aluminum antimonide, (110) thin film, t ≈ 9 Å, outermost Sb atoms replaced with As
functional: DFT-r2SCAN
mean NN distance: 2.519 Å
thickness between the outermost atoms: 6.503 Å
substituent–host NN distance in the slab: 2.454 Å

strontium gallium tantalate in I4/m
functional: SevenNet-0 (machine-learned potential)
V/N: 12.7 Å^3/atom
experiment: volume = 12.27 Å³/atom (298 K, diffraction)